Q: What does DFT (PBEsol) give for zinc-blende BP [F-43m] (-1.5% biaxial strain in the (001) plane)?
A: The ρ is 3.075 g/cm3, the mean nearest-neighbor separation is 1.943 angstrom, the minimum first-shell distance around P is 1.943 angstrom, the longest center-to-vertex distance in the P coordination polyhedron is 1.943 angstrom and the perpendicular strain ε_⊥ along the (001) normal is 0.700 %.
As measured, unstrained BP (cubic, F-43m) has a density of 2.9 g/cm³ (298 K).

Task: estimate the DFT (PBEsol) result for YSeH [P-6m2].
Answer: lattice parameter along the a axis 3.793 angstrom, length of lattice vector c 3.850 angstrom, ρ 5.847 g/cm3, mean nearest-neighbor separation 2.432 angstrom, minimum first-shell distance around Se 2.916 angstrom and longest center-to-vertex distance in the Se coordination polyhedron 2.916 angstrom
Experiment gives it a = 3.833 Å.

Task: estimate the DFT (PBEsol) result for tetragonal IrCaSi3 [I4mm, #107] (keeping the LaIrSi3 lattice).
Answer: ρλ along the c-axis 12.84 10⁻¹⁶ Ω m²

Q: What does PBE+D3(BJ) give for rhombohedral GaBP2 [R3m, #160] (biaxial ε_∥ = +1%, (0001) plane)?
A: The calculated band gap is 0.51 eV.

Q: What does DFT (PBEsol) give for rhombohedral ordered In0.5Ga0.5N [R-3m, #166] (biaxial ε_∥ = -3%, (0001) plane)?
A: The volume per atom is 10.5 Å³/atom.

Task: estimate the DFT (PBEsol) result for zinc-blende ZnS [F-43m, #216] (+2.4% biaxial strain parallel to (001), zero out-of-plane strain) (remark: doubtful).
Answer: avg. in-plane stress (+ = tension) 3.545 GPa

Q: What does DFT (PBEsol) give for B2 MgAu [Pm-3m]?
A: The volume per atom is 17.3 Å³/atom.
Experiment gives it a volume of 17.48 Å³/atom (diffraction).

Task: estimate the PET-OMAD-S (machine-learned potential) result for CaMg2Bi2 [P-3m1].
Answer: volume per atom 29.4 Å³/atom
In experiments on CaMg2Bi2 (P-3m1), the volume is 29.76 Å³/atom (diffraction).